{"compound": "Sr2RuAgSi2", "space_group": "P-4m2", "method": "PBEsol", "lowest zone-centre optic mode frequency (negative when imaginary) [cm⁻¹]": 97.20, "300 K lattice-scattering resistivity in the basal plane [μΩ-cm]": 32.41, "300 K lattice-scattering resistivity along c [μΩ-cm]": 37.77, "dimensionless electron–phonon coupling λ_el-ph": 0.277, "300 K electron mean free path [nm]": 7.293}
{"compound": "hexagonal Sb2Te", "space_group": "P-3m1", "system": "+1.5% isotropic strain within the (10-10) plane", "method": "HSE06+D3(BJ)", "electronic DOS in a window of about ±0.2 eV centered on the Fermi energy [states/eV per atom]": 0.065, "energy difference ΔE with respect to the unstrained lattice [meV atom⁻¹]": 2.770, "average in-plane stress (σ_xx + σ_yy)/2 (tensile > 0) [GPa]": 1.026}
{"compound": "lithium gallium selenide", "space_group": "P-4m2", "method": "PBEsol", "elastic constant C33 [GPa]": 55.01, "elastic constant C44 [GPa]": 15.93, "ν_VRH": 0.319, "longitudinal acoustic velocity (polycrystalline average) [km/s]": 3.864, "speed of sound (shear waves, polycrystal) [km/s]": 1.991, "Debye temperature derived from elastic moduli [K]": 234.4}
{"compound": "LiBSe2", "space_group": "I-42d", "method": "PBEsol", "remark": "without LO-TO splitting", "highest-frequency Γ mode without LO–TO splitting [cm⁻¹]": 613}
{"compound": "InGaN2", "space_group": "I-42d", "method": "HLE16", "calculated E_g (direct) [eV]": 1.253, "measured": "In0.5Ga0.5N (alloy, wurtzite, P63mc): band gap = 1.75 eV (film, 295 K, optical absorption)"}
{"compound": "Mg3SnSe4", "space_group": "Cmmm", "method": "r2SCAN", "bulk modulus B [GPa]": 63}
{"compound": "TaNi2", "space_group": "I4/mmm", "method": "HSE06", "volume per atom [Å³/atom]": 13, "measured": "volume = 13.23 Å³/atom (diffraction)"}
{"compound": "Tl2SnPbTe3", "space_group": "Cm", "method": "LDA", "remark": "doubtful: the gap is so narrow that the bands may be inverted", "electron effective mass [m₀]": 0.10}
{"compound": "NbTaV", "space_group": "Imma", "method": "vdW-DF3-opt2", "electronic DOS in a window of about ±0.4 eV centered on the Fermi energy [states/eV per atom]": 1.177, "energy relative to the composition-weighted average of NbV2 and NbTa2 in their Fd-3m forms [meV atom⁻¹]": 9.119}
{"compound": "FeAgO4", "space_group": "I-4", "system": "on the lattice of RuAgO4", "method": "r2SCAN", "remark": "doubtful: it relaxed to a cell whose proportions differ from the given one's by over 8%; without LO-TO splitting", "highest-frequency Γ mode without LO–TO splitting [cm⁻¹]": 811}
{"compound": "TaPSe", "space_group": "Immm", "method": "optB86b-vdW", "electronic DOS in a window of about ±0.2 eV centered on the Fermi energy [states/eV per atom]": 0.395}
{"compound": "Ag2CdThTe4", "space_group": "P2/m", "method": "PBEsol", "polycrystalline shear modulus in the Voigt-Reuss-Hill approximation [GPa]": 15.20, "aggregate Young's modulus Y (VRH) [GPa]": 41.64, "ν_VRH": 0.370, "longitudinal acoustic velocity (polycrystalline average) [km/s]": 3.036, "speed of sound (shear waves, polycrystal) [km/s]": 1.380, "Debye temperature derived from elastic moduli [K]": 152.8}
{"compound": "Sn3InN", "space_group": "Pm-3m", "method": "HISS", "calculated bandgap [eV]": 0.0}
{"compound": "ordered Cd0.25Hg0.75Te", "space_group": "Amm2", "system": "[001]–[100] shear strain: +3.6%", "method": "r2SCAN", "average nearest-neighbor distance [Å]": 2.838, "minimum first-shell coordination distance d_min of Cd [Å]": 2.831, "maximum first-shell bond length around cadmium [Å]": 2.850}
{"compound": "CaCu2SiAs", "space_group": "I4mm", "method": "LDA", "volume per atom [Å³/atom]": 16}
{"compound": "double perovskite tricalcium tungstate", "method": "HSE06", "calculated E_g (direct) [eV]": 4.905}
{"compound": "BaAuSi3", "space_group": "I4mm", "method": "r2SCAN", "formation energy [eV per atom]": -0.4}
{"compound": "RhNi2AgAl4", "space_group": "P4/mmm", "method": "SCAN", "volume per atom [Å³/atom]": 13}
{"compound": "Ga2AlN2As", "space_group": "P3m1", "method": "MACE-MPA-0 (machine-learned potential)", "volume per atom [Å³/atom]": 15}
{"compound": "SrZrPt2", "space_group": "P4/mmm", "method": "r2SCAN", "remark": "doubtful", "Fermi velocity averaged over the Fermi surface [10⁵ m/s]": 4.831}
{"compound": "barium disulfide", "space_group": "Immm", "system": "+3.6% equibiaxial strain in (010), other strain components zero", "method": "MACE-MPA-0+D3(BJ) (machine-learned potential)", "energy difference ΔE with respect to the unstrained lattice [meV atom⁻¹]": 17.63, "average in-plane stress (σ_xx + σ_yy)/2 (tensile > 0) [GPa]": 2.421}
{"compound": "NbSi3C4", "space_group": "Cm", "method": "MACE-MPA-0 (machine-learned potential)", "volume per atom [Å³/atom]": 12}
{"compound": "HfW3C2As2", "space_group": "P3m1", "method": "OFR2", "electronic DOS in a window of about ±0.2 eV centered on the Fermi energy [states/eV per atom]": 0.462}
{"compound": "MgZr3Au2NiAl2", "space_group": "Amm2", "method": "PBEsol", "remark": "without LO-TO splitting", "highest-frequency Γ mode without LO–TO splitting [cm⁻¹]": 347}
{"compound": "Al2Se5", "space_group": "C2/m", "system": "uniaxial strain ε = -1% along [010]", "method": "r2SCAN+D3(BJ)", "remark": "without LO-TO splitting", "highest-frequency Γ mode without LO–TO splitting [cm⁻¹]": 462}
{"compound": "ordered Rb2NaAs0.5P0.5", "space_group": "P-6m2", "method": "PBEsol+D3(BJ)", "remark": "doubtful: the gap is so narrow that the bands may be inverted", "hole conductivity effective mass (directional harmonic mean) [m₀]": 0.826}
{"compound": "ordered Cd0.6Zn0.4S0.2Se0.8", "space_group": "R3m", "method": "LDA+U", "calculated E_g (direct) [eV]": 0.651}
{"compound": "Ni9GaGe2", "space_group": "P-3m1", "method": "PBEsol", "volume per atom [Å³/atom]": 11}
{"compound": "PdPtIn2", "space_group": "Fm-3m", "method": "BEEF-vdW", "formation energy [eV per atom]": -0.4}
{"compound": "NbWMoSi6", "space_group": "Fmm2", "method": "TM", "formation energy [eV per atom]": -0.6}
{"compound": "AgLiCdO2", "space_group": "C2/m", "method": "r2SCAN+D4", "remark": "doubtful: it includes the strain energy of another functional's geometry", "formation energy [eV per atom]": -1.0}
{"compound": "Cd7S5Se2", "space_group": "R3m", "method": "PBEsol", "hole conductivity effective mass (directional harmonic mean) [m₀]": 0.285, "polycrystalline shear modulus in the Voigt-Reuss-Hill approximation [GPa]": 16.92, "aggregate Young's modulus Y (VRH) [GPa]": 46.29, "elastic constant C11 [GPa]": 86.46, "elastic constant C12 [GPa]": 46.66}